crystal & symmetry & system & theory & remark & result & observed \\
\hline
MgTiAuLi & F-43m & - & LDA & - & harmonic average of the effective mass of holes over crystal directions 1.686 m_e & - \\
CaZrP$_2$O$_8$ & C2/m & - & r2SCAN+D3(BJ) & without LO-TO splitting & highest optical phonon frequency at Γ 1222 cm^-1 & - \\
TiS$_3$ (titanium trisulphide) & Cmcm & - & HSEsol+SOC & - & calculated smallest direct gap 0.994 eV & TiS3 (P21/m): band gap = 1.0 eV \\
FeB-type titanium monosilicide & - & - & PET-OMAD-S (machine-learned potential) & - & volume per atom 14.5 Å^3/atom & - \\
TaRh$_2$Cu & Fm-3m & - & r²SCAN & - & formation energy -0.49 eV/atom & - \\
YAlO$_3$ (yttrium monoaluminate) & Imma & - & r2SCAN+D3(BJ)-ATM & - & volume per atom 10.1 Å^3/atom & YAlO3 (P63/mmc): volume = 12.34 Å³/atom (diffraction) \\
ordered CdSn$_{0.5}$Ge$_{0.5}$P$_2$ & I-4 & (100) in-plane biaxial strain of +1.2% & MACE-MPA-0+D3(BJ) (machine-learned potential) & - & lowest q = 0 optical phonon frequency ν$_{opt}$ (minus sign if imaginary) 50.56 cm^-1 & - \\
Mg$_6$NiPtPd$_4$ & I4/mmm & uniaxial strain ∥ [001]: +1.6%, transverse dimensions constant & rMS-RPBEl & - & average DOS within approximately ±0.4 eV of the Fermi level 0.295 states/eV per atom & - \\
AlBAs$_2$ & P-4m2 & +0.8% [001] uniaxial strain & PBEsol on HSE06 bands+SOC & - & electron mobility (directional average, 300 K) 240.8 cm² V⁻¹ s⁻¹; electron mobility along the stress direction at room temperature 321.1 cm² V⁻¹ s⁻¹; average electron mobility perpendicular to the stress at room temperature 200.6 cm² V⁻¹ s⁻¹; μ$_p$ at room temperature (isotropic average) 963.7 cm² V⁻¹ s⁻¹; average hole mobility perpendicular to the stress at room temperature 1021 cm² V⁻¹ s⁻¹ & - \\
MgIr$_2$Ga & P4/mmm & - & r²SCAN & - & average DOS within approximately ±0.2 eV of the Fermi level 0.244 states/eV per atom; G$_H$ 108.3 GPa; VRH-averaged elastic modulus E 276.7 GPa; elastic tensor component C$_{11}$ 359.3 GPa; elastic tensor component C$_{12}$ 118.3 GPa; elastic tensor component C$_{13}$ 147.1 GPa & - \\
CGeSi$_4$ & Imm2 & - & PET-OMAD-S (machine-learned potential) & - & volume per atom 16.6 Å^3/atom & - \\
Ta$_3$CrMo$_2$ & P4/mmm & - & HSE06 & - & calculated energy band gap 0.00 eV & - \\
ordered In$_{0.2}$Al$_{0.8}$N & R-3m & (0001) in-plane biaxial strain of +1.6% & PBEsol & - & lowest q = 0 optical phonon frequency ν$_{opt}$ (minus sign if imaginary) 115.4 cm^-1; average lattice thermal conductivity at room temperature 12.21 W/mK; κ$_L$ perpendicular to c at room temperature 14.12 W/mK; κ$_L$,c(300 K) 8.377 W/mK; κ$_l$,avg (300 K, no isotope scattering) 12.21 W/mK & - \\
MgYIr$_2$In$_2$ & P-3m1 & - & HSE06 & - & lowest q = 0 optical phonon frequency ν$_{opt}$ (minus sign if imaginary) 43.45 cm^-1 & - \\
HfNb$_2$N & P4/nmm & - & OFR2 & - & average DOS within approximately ±0.2 eV of the Fermi level 0.809 states/eV per atom & - \\
ordered Cs$_{1.5}$Rb$_{0.5}$PdTeSe & P1 & - & PBEsol & - & calculated energy band gap 0.78 eV & - \\